DFT results

With DFT-PBEsol, we obtain for GaP (space group R-3m) an average volume per atom of 20.2 A^3/atom. Experiment gives GaP (F-43m) a volume of 20.24 Å³/atom (diffraction).
With TPSS, we obtain for CdTe (-0.5% biaxial strain in the (110) plane) an average volume per atom of 35.9 A^3/atom. In the lab, unstrained CdTe (F-43m) shows a volume of 34.01 Å³/atom (diffraction).
With DFT-PBE, we obtain for rhombohedral Pb$_{2}$Si$_{3}$C$_{2}$Ge$_{3}$ (space group R3m) a ΔH$_{f}$ of 0.50 eV per atom.
With DFT (r2SCAN), we obtain for cubic Sn$_{2}$LaNaO$_{6}$ (space group Fm-3m) an average volume per atom of 13.1 A^3/atom.
Calculations on LaB6 (space group Pm-3m) (at 10 GPa) with PET-MAD-S 1.6 (machine-learned potential) yield a wavenumber of the lowest-lying optical phonon at the Brillouin zone centre (negative if imaginary) of 163.3 1/cm.
With PBE0@PBE, we obtain for trigonal GeBiSb$_{3}$Te$_{7}$ (space group P3m1) (-2.4% uniaxial strain along [1-100]) (remark: doubtful: the step to a band edge, which was taken from another method's bands, may not hold here) a calculated band gap of 0.73 eV.
With DFT-PBEsol, we obtain for orthorhombic SnSiO$_{4}$ (space group Cmmm) (-3% biaxial strain in the (001) plane) a longest Si bond length in the first coordination shell of 1.876 Å and a strain perpendicular to the (001) plane of 2.253 %.
With PET-OMat-S+D3(BJ) (machine-learned potential), we obtain for trigonal Ga$_{2}$AsSb (space group P3m1) an elastic stiffness constant C$_{44}$ of 28.68 GPa, a Hill-averaged Poisson ratio of 0.265, a H$_{V}$ (empirical estimate) of 4.731 GPa, a v$_{L}$ (polycrystal) of 4.263 km/s, a v$_{t}$ (polycrystal) of 2.410 km/s and a Debye temperature Θ$_{D}$ from the average sound velocity of 269.8 K.